Computed values

Ge3Se2O4 [C2] was studied in MACE-MPA-0 (machine-learned potential), where its volume equals 20.6 Å³/atom. ordered Sr0.5Ca0.5O [P-6m2] (uniaxially strained by +1% along [1-100]) was studied in WC, where its hole mass (harmonic mean over directions) equals 0.799 m_e. Within HSE06@PBE, SnGe2N4 [Imma] (-1% biaxial strain in the (001) plane) is found to have a calculated smallest direct gap of 2.055 eV. Within DFT (PBE), Na2In2GeS6 [Cc] is found to have a shortest distance from Na to its first shell of neighbours of 2.794 Å and a longest distance from Na to its first shell of neighbours of 3.065 Å. Within DFT (PBE), an ultrathin sheet of GeBiSbTe4 (remark: doubtful) is found to have an electron affinity of 4.89 eV. ordered Mg0.125Cd0.375Zn0.5O [Pm] (uniaxially strained by +1.5% along [001]) was studied in B3LYP, where its calculated smallest direct gap equals 2.174 eV. Within DFT (PBE), Ga2AlN3 [R3] (under biaxial strain of +1.2% in the (0001) plane) is found to have a static dielectric constant of 10.4. Within SCAN, YFeO3 [P63/mmc] (+4.5% biaxial strain in the (0001) plane) (remark: not the ground state) is found to have a magnetic moment of 1.00 μB/atom. Within DFT (PBEsol), ScInN2 [P4/mmm] is found to have an elastic constant C13 of 127.4 GPa, an elastic constant C33 of 308.9 GPa and an elastic constant C44 of 130.1 GPa. Within DFT (PBE), xenotime yttrium orthophosphate [I41/amd] is found to have a calculated band gap of 5.88 eV. When it is measured, the optical gap is 8.55 eV (powder, 7 K, exciton peak in VUV luminescence excitation spectrum). Within DFT (PBE), Ru3Cu3Al2 [R-3m] is found to have a density of states within about 0.2 eV of the Fermi level of 0.721 states/eV per atom. ScTaO4 [Cmmm] (on the lattice of YTaO4) was studied in DFT (PBEsol), where its lowest optical phonon at the zone centre (negative if imaginary) equals -136.1 cm⁻¹. Within GFN1-xTB (tight binding), B3InP4 [P-4m2] is found to have a volume of 15.0 Å³/atom. ordered Ba0.5Ca0.5RuO3 [Imm2] was studied in DFT-LDA, where its calculated band gap equals 0.00 eV. Within WC, an ultrathin sheet of WSSe (both in-plane lattice constants changed by +2.4%) (remark: doubtful) is found to have an ionization potential of 5.74 eV. ZrPtS4 [P2/m] (+0.75% biaxial strain in the (100) plane) was studied in r²SCAN+D3(BJ), where its lattice constant a equals 5.737 Å, its lattice constant b equals 3.642 Å, its lattice constant c equals 5.963 Å, its density equals 5.529 g/cm³, its mean distance to the nearest neighbour equals 2.449 Å and its shortest distance from S to its first shell of neighbours equals 2.421 Å.